Computed values

[DFT (PBEsol)] B2 PtAl (space group Pm-3m): atomic volume = 14 Å3/atom
[GFN1-xTB (tight binding)] monoclinic indium gallium aluminum nitride (InGa₄AlN₆) (space group Cm, No. 8): atomic volume = 14 Å3/atom
[rev-vdW-DF2] HfZrTiN3 (space group Imm2), +0.75% biaxial strain in the (001) plane: atomic volume = 11 Å3/atom
[r²SCAN+D3(BJ)] trigonal scandium indium nitride (Sc₂InN₃) (space group P3̄m1, No. 164), ε_biax = +1% in the (0001) plane: atomic volume = 12 Å3/atom
[DFT (PBEsol)] cubic HfSn intermetallic (space group Pm3̄m, No. 221): atomic volume = 21 Å3/atom [experiment: HfSn (P213): volume = 21.88 Å³/atom (diffraction)]
[MACE-MPA-0 (machine-learned potential)] orthorhombic AgCu₄NiSn₂ intermetallic (space group Amm2, No. 38), ε_biax = +1% in the (100) plane: atomic volume = 15 Å3/atom
[SevenNet-l3i5+D3(BJ) (machine-learned potential)] trigonal bismuth scandium oxide (BiScO₃) (space group P3m1, No. 156): atomic volume = 13 Å3/atom [experiment: BiScO3 (C2): volume = 13.73 Å³/atom (diffraction)]
[PET-OMat-S (machine-learned potential)] NaLiSe2 (space group P3m1), P3m1 order with 25% unlike pairs: atomic volume = 23 Å3/atom
[MACE-MPA-0 (machine-learned potential)] tetragonal hafnium molybdenum oxide (HfMoO₄) (space group P4/mmm, No. 123) (remark: not the ground state): atomic volume = 11 Å3/atom
[DFT (PBE)] trigonal AuCu₂ intermetallic (space group P3̄m1, No. 164): atomic volume = 14 Å3/atom
[PBE+U] orthorhombic calcium scandium cobalt oxide (Ca₂ScCoO₅) (space group Ima2, No. 46): atomic volume = 13 Å3/atom
[PBE+D3(BJ)] trigonal Ga₄Te₂SeS (space group P3m1, No. 156), -0.8% uniaxial deformation along [112̄0]: atomic volume = 26 Å3/atom
[DFT (PBE)] antiperovskite MgCCo₃, spin polarisation off: atomic volume = 11 Å3/atom
[DFT (PBEsol)] tetragonal strontium hafnium zirconium oxide (Sr₂HfZrO₆) (space group P4/mmm, No. 123): atomic volume = 14 Å3/atom
[PET-MAD-S 1.6 (machine-learned potential)] tetragonal Rb₅PBr₂ (space group P4/mmm, No. 123): atomic volume = 60 Å3/atom
[rigid-ion Morse (force field)] cubic perovskite SrTiO₃, ε_biax = -1% in the (001) plane: atomic volume = 12 Å3/atom [experiment: unstrained SrTiO3 (Pm-3m): volume = 11.85 Å³/atom (diffraction)]